DFT results

Q: What does MACE-MPA-0 (machine-learned potential) give for Fe6SiGe2 (P-62m)?
A: The volume is 12.1 Å³ per atom.

Task: estimate the r2SCAN+D3(BJ) result for RbTlS (No. 156).
Answer: volume 33.5 Å³ per atom

Task: estimate the MACE-MPA-0 (machine-learned potential) result for potassium zirconate (No. 65).
Answer: volume 16.6 Å³ per atom
Measurements on K2ZrO3 (Pnma) find a volume of 18.20 Å³/atom (diffraction).

Q: What does LDA give for half-Heusler ZrCoBi (-2% uniaxial strain along [110])?
A: The volume is 18.7 Å³ per atom.

Q: What does PET-OMat-S (machine-learned potential) give for Pd5Sn (No. 12) (-1.5% biaxial strain in the (010) plane)?
A: The volume is 15.8 Å³ per atom.

Q: What does vdW-DF3-opt1 give for IrPdO2 (No. 166)?
A: The volume is 12.5 Å³ per atom.

Task: estimate the GGA-PBEsol result for V6CN5 (Amm2).
Answer: volume 9.1 Å³ per atom

Task: estimate the GGA-PBEsol result for ZnTlAlS3Te (No. 1).
Answer: volume 24.6 Å³ per atom

Task: estimate the GGA-PBEsol result for V (Im-3m) (started as bcc).
Answer: volume 13.0 Å³ per atom
Experiment gives it a volume of 13.78 Å³/atom (diffraction).

Task: estimate the GGA-PBEsol result for Ga3Al2N2Sb3 (No. 160).
Answer: volume 21.1 Å³ per atom

Q: What does HISS give for A15 V3Ge?
A: The volume is 13.0 Å³ per atom.
Experiment gives it a volume of 13.69 Å³/atom (diffraction).

Q: What does r²SCAN give for ZnAl2Se4 (P-42m)?
A: The volume is 23.9 Å³ per atom.
In experiments on ZnAl2Se4 (I-4), the volume is 23.58 Å³/atom (diffraction).

Q: What does GGA-PBEsol give for CaGaAlSe2S2 (No. 4)?
A: The volume is 24.0 Å³ per atom.

Task: estimate the GGA-PBEsol result for ZrTiSi2 (No. 38).
Answer: volume 16.0 Å³ per atom

Q: What does GGA-PBEsol give for BaAuIn3 (I4mm) (+2% biaxial strain in the (110) plane)?
A: The volume is 27.6 Å³ per atom.

Q: What does HSE give for MoSbAs (No. 36)?
A: The volume is 19.0 Å³ per atom.

Q: What does TM give for LaPdZn2Si (Imm2)?
A: The volume is 18.3 Å³ per atom.

Q: What does rSCAN give for WMoGa (No. 107)?
A: The volume is 15.3 Å³ per atom.

Task: estimate the r²SCAN result for Zr2Zn2Ag2InAl (P-4m2).
Answer: volume 18.0 Å³ per atom

Q: What does LDA give for Sb2Se2Te (No. 8)?
A: The volume is 27.5 Å³ per atom.
In experiments on Sb2Se2Te (R3m), the volume is 28.79 Å³/atom (diffraction).

Q: What does rigid-ion Morse (force field) give for SrAl4O7 (C2/c) (-2% uniaxial strain along [010])?
A: The volume is 12.4 Å³ per atom.
As measured, unstrained SrAl4O7 (C2/c) has a volume of 13.03 Å³/atom (diffraction).

Q: What does LDA give for MgZn4S5 (No. 119)?
A: The volume is 19.3 Å³ per atom.

Q: What does HSE06+D3(BJ) give for HfMoS3Te (No. 156)?
A: The volume is 19.7 Å³ per atom.

Task: estimate the LDA result for r-BN (R3m) (at 2 GPa).
Answer: volume 8.2 Å³ per atom
Experiment gives BN (F-43m) at ambient pressure a volume of 5.91 Å³/atom (diffraction).